According to r²SCAN, Ba3SiO (space group R-3c, rhombohedral) has a high-frequency dielectric constant ε∞ (r2SCAN) of 15.30.
At the r²SCAN level, zinc-blende AlAs (space group F-43m) shows a high-frequency dielectric constant ε∞ (r2SCAN) of 8.21. In the lab, it shows an electronic permittivity of 8.16.
According to r²SCAN, BaAg2GeSe4 (space group I222, orthorhombic) has a high-frequency dielectric constant ε∞ (r2SCAN) of 7.12.
At the r²SCAN level, Ba2CaCl6 (space group P-62m, hexagonal) shows a high-frequency dielectric constant ε∞ (r2SCAN) of 3.22.